GGA-PBEsol run on monoclinic hafnium oxide [P21/c, #14], (001) slab, 5.2 Å film finished: ionization potential = 7.16 eV
optB88-vdW run on SrLa [P-6m2], (11-20) surface, 9.6 Å film finished: D(E) averaged from about 0.2 eV below to about 0.2 eV above E_F = 1.779 states/eV per atom
HSE06@PBE run on rhombohedral GaAlO3 [R3c, #161], (11-20) slab, 9.8 Å film finished: ionization potential = 8.40 eV
PET-OMat-S (machine-learned potential) run on Si2GeSn [Pmm2], neutral Si-on-Ge antisite, 32-atom cell, from the pure elements finished: formation energy = 0.09 eV
GGA-PBE run on orthorhombic ordered Na2AuSb0.5As0.5 [Amm2, #38] finished: formation energy from the elements = -0.47 eV atom⁻¹
GGA-PBE run on 2H-Si0.5Ge0.5, antimony substitutional on germanium, 1 in 18 finished: lattice parameter a = 3.978 Å, c lattice constant = 6.530 Å, average nearest-neighbor distance at the 4-coordinate dopant site = 2.604 Å, volume change per atom = 1.384 %
LDA run on monoclinic CuAl3 [C2/m, #12], (010) slab, 5.6 Å film finished: D(E) averaged from about 0.2 eV below to about 0.2 eV above E_F = 0.396 states/eV per atom
PBE+D3(BJ) run on monoclinic ZrSe3 (zirconium triselenide) [P21/m, #11] finished: atomic volume = 23.0 Å³ per atom; vs experimental value: volume = 23.89 Å³/atom (diffraction)
GGA-PBEsol run on W2MoSi6, slab cut parallel to the (001) plane, about 10 Å thick ({100} on the underlying tetragonal axes), with Ta for the outermost W finished: D(E) averaged from about 0.2 eV below to about 0.2 eV above E_F = 0.447 states/eV per atom
GGA-PBE run on Sn2SiGe3 [P3m1] finished: D(E) averaged from about 0.4 eV below to about 0.4 eV above E_F = 0.085 states/eV per atom
PET-OMat-S (machine-learned potential) run on Hf3CN2 [P-3m1] finished: VRH shear modulus G = 157.4 GPa, VRH-averaged elastic modulus E = 388.7 GPa, elastic modulus C11 = 450.0 GPa, elastic modulus C12 = 133.5 GPa, elastic modulus C13 = 151.8 GPa, elastic modulus C33 = 423.1 GPa
LDA run on PbCl2-type calcium fluoride, (001) slab, 10.4 Å film (remark: doubtful: it includes the strain energy of another functional's geometry) finished: surface energy = 0.70 J m⁻²; vs experimental value: CaF2 (fluorite, Fm-3m): surface energy = 0.45 J/m² (controlled cleavage)
HSE run on trigonal ordered Cd0.25Zn0.75O [P3m1, #156], phosphorus substitutional on oxygen (site 3 of 8), 1 in 24 (remark: doubtful: the step to a band edge, which was taken from another method's bands, may not hold here) finished: calculated highest occupied to lowest unoccupied eigenvalue gap = 0.000 eV
rVV10 run on orthorhombic ordered TiSe0.5S0.5 [Imm2, #44], (100) slab, 9.9 Å film (remark: doubtful: it includes the strain energy of another functional's geometry) finished: surface energy = 1.57 J m⁻²
GGA-PBEsol run on rhombohedral ZnGeHf2O6 [R3, #146] (remark: doubtful) finished: c lattice constant = 14.20 Å
GGA-PBE run on tetragonal Ag2ZnSiSe4 [I-4, #82] finished: average electron effective mass = 0.10 mₑ
r²SCAN run on Hf2TaNbTi4O16 [Imm2] finished: net spin moment = 0.08 μ_B/atom
SevenNet-0 (machine-learned potential) run on monoclinic ordered Zr0.5Ti0.5O2 [C2/m, #12], (100) slab, 12.1 Å film finished: surface energy = 0.74 J m⁻²
GGA-PBEsol run on monoclinic TaMo2CuAl7 [Cm, #8], neutral aluminum vacancy defect (next to 7 Al, 3 Mo and 2 Ta), 33-atom cell finished: D(E) averaged from about 0.4 eV below to about 0.4 eV above E_F = 0.374 states/eV per atom
r²SCAN run on rhombohedral ordered In0.5Al0.5P0.5Sb0.5 [R3m, #160], (11-20) slab, 8.6 Å film finished: mean nearest-neighbor separation = 2.467 Å, film thickness measured between the outermost atomic centers = 7.226 Å, shortest interatomic distance d_min = 2.308 Å
WC run on orthorhombic Fe2PtNi [Pmmm, #47], (110) slab, 8.6 Å film finished: D(E) averaged from about 0.2 eV below to about 0.2 eV above E_F = 0.859 states/eV per atom, spin polarisation of the electronic states near the Fermi level = -65.73 %, maximum site-projected spin moment = 3.000 μB
GGA-PBE run on In3La3TlGa2 [P3], Pb substituting for Ga (next to 3 In and 6 La), 1 in 6 finished: lattice parameter a = 7.939 Å, c lattice constant = 4.606 Å, average nearest-neighbor distance at the 9-coordinate dopant site = 3.296 Å, volume change per atom = 1.846 %
SevenNet-l3i5 (machine-learned potential) run on tetragonal Ru2ZnGe [P4/mmm, #123], (110) slab, 6.3 Å film finished: surface energy = 1.67 J m⁻²
optB86b-vdW run on tetragonal ordered Ta0.5Nb0.5Ru [P4/mmm, #123], (110) slab, 8.7 Å film (remark: doubtful: it includes the strain energy of another functional's geometry) finished: surface energy = 2.72 J m⁻²
GGA-PBEsol run on tetragonal Co2NiSi6 [I4/mmm, #139], (100) slab, 5.7 Å film (remark: doubtful: it includes the strain energy of another functional's geometry) finished: surface energy = 1.91 J m⁻²
MACE-MPA-0 (machine-learned potential) run on CsVBr3 [P63/mmc], neutral V vacancy, 30-atom cell, from the pure elements (remark: not the ground state) finished: formation energy = -0.21 eV
GGA-PBE run on hexagonal Hf2S (dihafnium sulfide) [P63/mmc, #194], phosphorus substitutional on sulfur, 1 in 8 finished: lattice parameter a = 3.392 Å, c lattice constant = 11.78 Å, average nearest-neighbor distance at the 6-coordinate dopant site = 2.623 Å, volume change per atom = 0.494 %
LDA run on trigonal PtSeTe [P3m1, #156], neutral selenium antisite on the tellurium site, 27-atom cell, from the pure elements (remark: doubtful: it includes the strain energy of another functional's geometry) finished: formation energy = 0.17 eV
r²SCAN run on MoGaAs [I4mm], (100) surface, 4.9 Å film finished: D(E) averaged from about 0.2 eV below to about 0.2 eV above E_F = 0.479 states/eV per atom
GGA-PBE run on tetragonal WReO6 [P4/mmm, #123] finished: atomic volume = 13.9 Å³ per atom
PW91 run on monoclinic W2MoSi3Ge3 [C2, #5] finished: formation energy from the elements = -0.07 eV atom⁻¹
PBE+D3(BJ) run on rhombohedral PbCdTe2 [R3m, #160], 2D sheet, 3 layers finished: energy of cleavage = 0.35 J m⁻²